First-principles data

* Zr5In2C3 (space group R-3m): r²SCAN N(E) within ~0.2 eV of EF 0.242 states/eV per atom
* Sc3PdNi2 (space group P4/mmm, no. 123): PBEsol N(E) within ~0.2 eV of EF 0.607 states/eV per atom, isotropic shear modulus μ (Hill approximation) 44.10 GPa, Young's modulus (Voigt–Reuss–Hill average) 118.0 GPa, stiffness matrix element C11 168.6 GPa, stiffness matrix element C12 91.00 GPa, stiffness matrix element C13 100.7 GPa
* Hf6VSb2 (space group P-62m, no. 189): LDA (VWN) N(E) within ~0.2 eV of EF 0.798 states/eV per atom
* TiAg3 (space group P4/nmm, no. 129): HSE06 N(E) within ~0.2 eV of EF 0.272 states/eV per atom
* TiMnAu6 (space group P4/mmm, no. 123): LAK N(E) within ~0.2 eV of EF 0.513 states/eV per atom, DOS spin polarization near EF 1.32 %, maximum site-projected spin moment 4.354 μB
* VRu3 (space group Pm-3m, no. 221): LDA (VWN) N(E) within ~0.2 eV of EF 1.160 states/eV per atom, average Fermi velocity 4.476 10⁵ m/s
* BaInSn4 (space group Immm, no. 71): SCAN+rVV10 N(E) within ~0.2 eV of EF 0.381 states/eV per atom
* Cu4ZnSn (space group C2/m, no. 12): r²SCAN N(E) within ~0.2 eV of EF 0.243 states/eV per atom
* ordered Ge2.5Si0.5C2 (space group Cm, no. 8): GAM N(E) within ~0.2 eV of EF 0.216 states/eV per atom
* SrNiSn3 (space group I4mm, no. 107): optB88-vdW N(E) within ~0.2 eV of EF 0.350 states/eV per atom
* Ir7In (space group Fm-3m), on the lattice of Pt7In: r²SCAN (remark: doubtful) N(E) within ~0.2 eV of EF 0.788 states/eV per atom
* La2PdPtGe2N2 (space group P-4m2, no. 115), -1.6% uniaxial strain along [110]: r²SCAN N(E) within ~0.2 eV of EF 0.387 states/eV per atom, E_strain 1.679 meV atom⁻¹, σ_uniaxial (tensile > 0) -2.077 GPa
* Mn3Al2Sn (space group Cmmm, no. 65): rVV10 N(E) within ~0.2 eV of EF 0.572 states/eV per atom, DOS spin polarization near EF -40.36 %, maximum site-projected spin moment 2.371 μB, E_MCA (positive: easy axis, negative: easy plane) -0.090 meV atom⁻¹, MAE density (easy axis if positive) -0.994 MJ/m³, element-resolved orbital moment for the most magnetic element 0.027 μB
* Nb5W4 (space group I4/mmm, no. 139), -1.5% biaxial strain in the (001) plane, other dimensions held: OFR2 N(E) within ~0.2 eV of EF 0.739 states/eV per atom, E_strain 13.78 meV atom⁻¹, average in-plane stress (tensile positive) -8.600 GPa
* Ti5Pd (space group P4/mmm, no. 123), +1.6% uniaxial strain along [001], other dimensions held: r²SCAN N(E) within ~0.2 eV of EF 1.141 states/eV per atom, E_strain 1.537 meV atom⁻¹, σ_uniaxial (tensile > 0) 2.603 GPa
* Fe4CoPd2Ni (space group I4/mmm, no. 139), +1.2% biaxial strain in the (001) plane: PBEsol N(E) within ~0.2 eV of EF 0.795 states/eV per atom, DOS spin polarization near EF -60.70 %, maximum site-projected spin moment 2.744 μB, E_MCA (positive: easy axis, negative: easy plane) 0.002 meV atom⁻¹, MAE density (easy axis if positive) 0.021 MJ/m³, element-resolved orbital moment for the most magnetic element 0.058 μB
* Ti6NO (space group R-3): HSE06 N(E) within ~0.2 eV of EF 0.323 states/eV per atom
* ThFe2Si2 (space group I4/mmm, no. 139), -1.2% uniaxial strain along [100]: LDA N(E) within ~0.2 eV of EF 0.624 states/eV per atom
* dicobalt boride (space group P6_3/mmc, no. 194): r2SCAN-L N(E) within ~0.2 eV of EF 0.709 states/eV per atom, DOS spin polarization near EF -18.82 %, maximum site-projected spin moment 1.095 μB [measured: Co2B (tetragonal I4/mcm): ordered moment 0.76 μB (for Co, magnetization)]
* 3R-Nb2CS2, -1.6% uniaxial strain along [11-20]: vdW-DF2 N(E) within ~0.2 eV of EF 0.325 states/eV per atom
* W3Mo3Ni2 (space group P4mm): MS-PBEl N(E) within ~0.2 eV of EF 0.797 states/eV per atom
* Co2AgAl (space group P4/mmm, no. 123): HSE06 (remark: doubtful: it relaxed to a cell whose proportions differ from the given one's by over 8%) N(E) within ~0.2 eV of EF 0.236 states/eV per atom, DOS spin polarization near EF 7.36 %, maximum site-projected spin moment 1.907 μB
* LuFe2 (space group Fd-3m, no. 227): WC N(E) within ~0.2 eV of EF 0.861 states/eV per atom, DOS spin polarization near EF 20.94 %, maximum site-projected spin moment 1.609 μB [measured: ordered moment 1.69 μB (polycrystal, for Fe, 4.2 K, 57Fe spin-echo NMR)]
* WSnPtS6 (space group P3m1), on the lattice of VSnPtS6: HSE06 N(E) within ~0.2 eV of EF 0.118 states/eV per atom